Within MS2, LiCrGe₂O₆ pyroxene is found to have a volume of 11 Å³ per atom. When it is measured, the volume is 10.79 Å³/atom (295 K, diffraction).
TbN (Fm-3m) was studied in r2SCAN+D4, where its volume equals 15 Å³ per atom. Measurements on it find a volume of 15.01 Å³/atom (diffraction).
Ba₉SrTi₁₀O₃₀ (#75) was studied in RPBE, where its volume equals 14 Å³ per atom.
Within r2SCAN0, PbFe12O19 (P63/mmc) is found to have a volume of 11 Å³ per atom. When it is measured, the volume is 10.44 Å³/atom (diffraction).
Ti₃O₅(OH)₂ (#12) was studied in revPBE, where its volume equals 13 Å³ per atom. Measurements on it find a volume of 11.31 Å³/atom (300 K, diffraction).
Within OFR2, 1T-ZrSe2 (P-3m1) is found to have a volume of 26 Å³ per atom.
Within PBE+D3, orthorhombic PdGe is found to have a volume of 16 Å³ per atom. When it is measured, the volume is 15.75 Å³/atom (diffraction).
Within SCAN, α-Zr (#194) is found to have a volume of 23 Å³ per atom. Measurements on it find a volume of 23.28 Å³/atom (diffraction).
Within DFT (PBEsol), monazite SmPO₄ is found to have a volume of 12 Å³ per atom. Measurements on it find a volume of 11.76 Å³/atom (diffraction).
Tm₂CdS₄ thiospinel was studied in AM05, where its volume equals 24 Å³ per atom.
Within BEEF-vdW, tetradymite-type Sb₂Te₂Se (#166) is found to have a volume of 34 Å³ per atom. Measurements on it find a volume of 30.32 Å³/atom (302 K, diffraction).
PbCu₂O₂ (#15) was studied in PBE0, where its volume equals 16 Å³ per atom. In experiments on PbCu2O2 (C2/c), the volume is 15.08 Å³/atom (diffraction).
Within RPBE, monoclinic WO₂ (#14) is found to have a volume of 12 Å³ per atom. When it is measured, the volume is 11.09 Å³/atom (diffraction).
half-Heusler ZrCoSb (#216) was studied in BEEF-vdW, where its volume equals 19 Å³ per atom.
D022 TiAl₃ (#139) was studied in DFT-LDA, where its volume equals 15 Å³ per atom.
SrMgF4 (P21) was studied in AM05, where its volume equals 14 Å³ per atom. In the lab, it shows a volume of 13.31 Å³/atom (298 K, diffraction).